Compound; Symmetry; System; lab value; Functional; Result
Al1 Se2 Ta1 Te2; -; sheet, uniaxial Δa/a0 = -3%, with a the shortest lattice vector; -; PBEsol; "cell length a 3.294 Å; unit cell dimension b 6.797 Å; nearest-neighbor distance averaged over all atoms 2.603 Å; separation of the outermost nuclei along the surface normal 3.449 Å; shortest Te–X distance (X in the first shell) 2.807 Å; longest Te–X distance (X = first-shell neighbor) 2.870 Å"
Fe3 Y1; R-3m; (0001) plane strained biaxially by -1%; unstrained Fe3 Y1 (PuNi3 type, R-3m): a = 5.133, c = 24.6 Å; PBEsol; "cell length a 4.932 Å; c 23.99 Å; mass per unit volume 7.585 g/cm³; nearest-neighbor distance averaged over all atoms 2.519 Å; shortest Y–X distance (X in the first shell) 2.847 Å; longest Y–X distance (X = first-shell neighbor) 3.404 Å"
L10 NiFe; -; at 3 gigapascals; "NiFe (tetrataenite, P4/mmm) at ambient pressure: density = 8.28 g/cm³; NiFe (tetrataenite, tetraauricupride type, P4/mmm) at ambient pressure: a = 2.533, c = 3.582 Å (primitive tetragonal cell, Z=1)"; PBEsol; "cell length a 2.454 Å; c 3.521 Å; mass per unit volume 8.966 g/cm³; nearest-neighbor distance averaged over all atoms 2.454 Å; shortest Ni–X distance (X in the first shell) 2.454 Å; longest Ni–X distance (X = first-shell neighbor) 2.472 Å"
fluorite CdF2; Fm-3m; +2.4% biaxial strain in the (111) plane; "unstrained CdF2 (CaF2 type, Fm-3m): a = 5.41 Å; unstrained CdF2 (Fm-3m): density = 6.33 g/cm³ (298 K)"; PBE; "cell length a 5.525 Å; mass per unit volume 5.936 g/cm³; nearest-neighbor distance averaged over all atoms 2.321 Å; shortest F–X distance (X in the first shell) 2.321 Å; longest F–X distance (X = first-shell neighbor) 2.416 Å; out-of-plane strain normal to (111) -3.072 %"
Hf2 K1 La1 O6; Fm-3m; at 12 gigapascals; -; r2SCAN; "cell length a 8.059 Å; mass per unit volume 8.006 g/cm³; nearest-neighbor distance averaged over all atoms 2.182 Å; shortest O–X distance (X in the first shell) 2.015 Å; longest O–X distance (X = first-shell neighbor) 2.015 Å; relative volume change -5.706 %"
Fe4 Ni1; Fmmm; (001) plane strained biaxially by -2%; -; PBEsol; "cell length a 2.780 Å; unit cell dimension b 3.825 Å; c 19.88 Å; mass per unit volume 8.863 g/cm³; nearest-neighbor distance averaged over all atoms 2.364 Å; shortest Ni–X distance (X in the first shell) 2.364 Å"
Sb4Se3Te3; C2/m; -; -; PBEsol; "cell length a 20.04 Å; unit cell dimension b 4.140 Å; c 7.120 Å; mass per unit volume 6.254 g/cm³; nearest-neighbor distance averaged over all atoms 2.871 Å; β (conventional cell) 95.69 °"
ordered Zr0.5Ti0.5O2; Cmmm; [100] axis strained uniaxially by +2%; unstrained Zr0.5Ti0.5O2 (orthorhombic, Pbcn): density = 5.15 g/cm³ (theoretical density from unit cell); PBEsol; "cell length a 6.765 Å; unit cell dimension b 6.708 Å; c 3.078 Å; mass per unit volume 4.828 g/cm³; nearest-neighbor distance averaged over all atoms 1.999 Å; shortest Zr–X distance (X in the first shell) 2.076 Å"
In3GaN4; P3m1; -1.6% uniaxial strain along [0001]; -; PBE; "cell length a 3.508 Å; c 11.19 Å; mass per unit volume 6.547 g/cm³; nearest-neighbor distance averaged over all atoms 2.093 Å; shortest N–X distance (X in the first shell) 1.942 Å; longest N–X distance (X = first-shell neighbor) 2.191 Å"
hafnium silicate (HfSiO4); Cmmm; (100) plane strained biaxially by -2.4%; unstrained HfSiO4 (hafnon, zircon type, I41/amd): density = 7 g/cm³; PBE; "cell length a 6.454 Å; unit cell dimension b 6.406 Å; c 2.900 Å; mass per unit volume 7.495 g/cm³; nearest-neighbor distance averaged over all atoms 1.853 Å; shortest Si–X distance (X in the first shell) 1.795 Å"
ordered Ge0.5Si0.5O2; Cmmm; (001) plane strained biaxially by -1.5%; -; PBE; "cell length a 6.052 Å; unit cell dimension b 6.114 Å; c 2.835 Å; mass per unit volume 5.216 g/cm³; nearest-neighbor distance averaged over all atoms 1.816 Å; shortest O–X distance (X in the first shell) 1.793 Å"
niobium (Nb); Im-3m; at 5 gigapascals; Nb (bcc, Im-3m) at ambient pressure: a = 3.301 Å (298 K), density = 8.58 g/cm³ (293 K, X-ray diffraction); PBEsol; "cell length a 3.243 Å; mass per unit volume 9.048 g/cm³; nearest-neighbor distance averaged over all atoms 2.808 Å; shortest Nb–X distance (X in the first shell) 2.808 Å; longest Nb–X distance (X = first-shell neighbor) 2.808 Å; relative volume change -2.518 %"
alpha-HFeO2; -; spin polarization neglected; "HFeO2 (Pnma): a = 9.956, b = 3.021, c = 4.608 Å (295 K, on the paper's own axes); HFeO2 (goethite, Pnma): density = 4.37 g/cm³ (mineral specific gravity)"; PBE; "cell length a 9.528 Å; unit cell dimension b 2.919 Å; c 4.361 Å; mass per unit volume 4.866 g/cm³; nearest-neighbor distance averaged over all atoms 1.394 Å"
K1 O1 Te1 Ti1; Pmm2; (010) plane strained biaxially by -1%; -; PBE; "cell length a 3.576 Å; unit cell dimension b 4.867 Å; c 6.264 Å; mass per unit volume 3.511 g/cm³; nearest-neighbor distance averaged over all atoms 2.343 Å; shortest Ti–X distance (X in the first shell) 1.925 Å"
tin monoxide (SnO); -; sheet; -; LDA; "cell length a 3.326 Å; unit cell dimension b 3.577 Å; separation of the outermost nuclei along the surface normal 2.691 Å; longest O–X distance (X = first-shell neighbor) 2.159 Å"
ordered Ga0.5Al0.5; P-3m1; -; -; PBE; "cell length a 2.919 Å; c 14.39 Å; mass per unit volume 4.536 g/cm³; nearest-neighbor distance averaged over all atoms 2.887 Å; shortest Al–X distance (X in the first shell) 2.859 Å; longest Al–X distance (X = first-shell neighbor) 2.919 Å"
Re1 S2 Se2 W1; P3m1; at 3 gigapascals; -; PBE+D3(BJ); "cell length a 3.156 Å; c 12.16 Å; mass per unit volume 9.376 g/cm³; nearest-neighbor distance averaged over all atoms 2.434 Å; shortest W–X distance (X in the first shell) 2.396 Å; longest W–X distance (X = first-shell neighbor) 2.522 Å"
corundum-type indium(III) oxide; -; (0001) plane strained biaxially by +2%; "unstrained In2O3 (rhombohedral, R-3c): density = 7.31 g/cm³; unstrained In2O3 (α, corundum, R-3c): a = 5.487, c = 14.51 Å"; PBE; "cell length a 5.692 Å; c 14.48 Å; mass per unit volume 6.806 g/cm³; nearest-neighbor distance averaged over all atoms 2.180 Å; shortest O–X distance (X in the first shell) 2.180 Å; longest O–X distance (X = first-shell neighbor) 2.306 Å"
Al2 As1 Ga2 N3; Cm; [001] axis strained uniaxially by +0.75%; -; PBE; "cell length a 12.52 Å; unit cell dimension b 3.370 Å; c 5.938 Å; mass per unit volume 4.646 g/cm³; nearest-neighbor distance averaged over all atoms 2.014 Å; shortest As–X distance (X in the first shell) 2.298 Å"
F8 Hg3 Ni1; Cmcm; -; -; PBE+U; "cell length a 7.225 Å; unit cell dimension b 14.42 Å; c 7.257 Å"
Ba2 O9 Sr1 Ti3; Cmmm; [001] axis strained uniaxially by -2.25%; -; PBE; "cell length a 5.687 Å; unit cell dimension b 17.05 Å; c 3.904 Å; mass per unit volume 5.702 g/cm³; nearest-neighbor distance averaged over all atoms 2.142 Å; shortest Ti–X distance (X in the first shell) 1.952 Å"
ordered MoTe0.5S1.5; Cm; [001] axis strained uniaxially by +1%; -; PBE+D3(BJ); "cell length a 25.87 Å; unit cell dimension b 3.225 Å; c 5.616 Å; mass per unit volume 6.027 g/cm³; nearest-neighbor distance averaged over all atoms 2.454 Å; shortest Te–X distance (X in the first shell) 2.703 Å"
F5 I1 Pb3; Cmc2_1; -; -; PBEsol; "cell length a 4.343 Å; unit cell dimension b 7.298 Å; c 22.39 Å; mass per unit volume 7.894 g/cm³; nearest-neighbor distance averaged over all atoms 2.494 Å; shortest Pb–X distance (X in the first shell) 2.315 Å"
silicon carbide (SiC); C2; -; SiC (6H, P63mc): density = 3.21 g/cm³; r2SCAN; "cell length a 10.44 Å; unit cell dimension b 4.419 Å; c 5.758 Å; mass per unit volume 3.113 g/cm³; nearest-neighbor distance averaged over all atoms 1.795 Å; β (conventional cell) 105.0 °"